Simulation summary

HSE06 gives the yttrium bismuth sulfide Y₂Bi₄S₉ [No. 165] a calculated direct gap E_g^dir of 2.16 eV, a calculated E_g (with SOC) of 1.15 eV and a calculated smallest direct gap including spin–orbit coupling (SOC) of 1.15 eV. HSE06 gives C5H5CoN5O3 [P-1] a calculated direct gap E_g^dir of 2.69 eV. r2SCAN+rVV10 gives Rb3SbSe3 [P213] a calculated direct gap E_g^dir of 2.64 eV and a calculated E_g (with SOC) of 2.56 eV. As measured, CuSbSe2 (Pnma) has an optical gap of 1.04 eV (taken as an indirect gap, at an unstated temperature, by diffuse reflectance, on a powder). HSE06 gives příbramite (copper antimony diselenide) [No. 62] a calculated direct gap E_g^dir of 1.30 eV, a calculated E_g (with SOC) of 1.16 eV and a calculated smallest direct gap including spin–orbit coupling (SOC) of 1.21 eV. HSE06 gives SrAuSbTe3 [P21/m] a calculated direct gap E_g^dir of 0.99 eV, a calculated E_g (with SOC) of 0.65 eV and a calculated smallest direct gap including spin–orbit coupling (SOC) of 0.81 eV. HSE06 gives the silver mercury indium sulfide AgHg₂InS₄ [No. 8] a calculated direct gap E_g^dir of 0.69 eV, a calculated E_g (with SOC) of 0.68 eV and a calculated smallest direct gap including spin–orbit coupling (SOC) of 0.68 eV. HSE06 gives C₁₃H₈F₂N₄S [No. 15] a calculated direct gap E_g^dir of 2.22 eV and a calculated E_g (with SOC) of 2.20 eV. HSE06 predicts that C18H18O4S2 [C2] has a calculated direct gap E_g^dir of 3.57 eV and a calculated E_g (with SOC) of 3.41 eV.